First-principles data

Sr3PrMn2O8 (Amm2) / r2SCAN, with independent particles / imaginary refractive index k of the film at 248 nm: 0.82 / film refractive index at 248 nm: 2.18
titanium oxybromide (TiOBr) (Pmmn) / rev-vdW-DF2 / net magnetization: 0.0 μB/atom
(111) thiospinel ZnCo₂S₄ surface, no spin / r2SCAN meta-GGA / surface energy γ: 1.2 J/m2
BiRhSe (P213) / phonons at Γ and the response to a field (r2SCAN) / static permittivity entered in the AMSET transport calculation: 35.0 / effective polar optical phonon energy: 20 meV
Sr₉Sn₃N₂ (P-3m1) / HSE06 hybrid DFT / calculated E_gap: 0.0 eV
TlFeO₃ (Pnma) / r2SCAN+U / net magnetization: 0.0 μB/atom
(010) Sc₃Zn₂Al surface (Cmmm) / DFT (PBEsol) / surface energy γ: 1.5 J/m2
AgCd₂AlSe₂S₂ (Cm) / r2SCAN+rVV10 / shear modulus: 15 GPa / elastic modulus: 41 GPa
(22-1) Cs₃BAs₂ surface (C2/c) / r2SCAN meta-GGA / surface energy γ: 0.2 J/m2
InCrTeO₆ (P-31c) / HSE06, on the structure from r2SCAN, of the electrons alone, at long wavelengths / birefringence magnitude: 0.171 / refractive index: 2.034
Gd₃In₅O₁₂ (Ia-3d) / r2SCAN meta-GGA / volume per atom: 14 A^3/atom
trigonal tellurium / r2SCAN+rVV10, Reuss's bound at 300 K / bulk modulus in the Reuss approximation at 300 K using r²SCAN with van der Waals corrections: 17.4 GPa; vs experimental value: bulk modulus = 19 GPa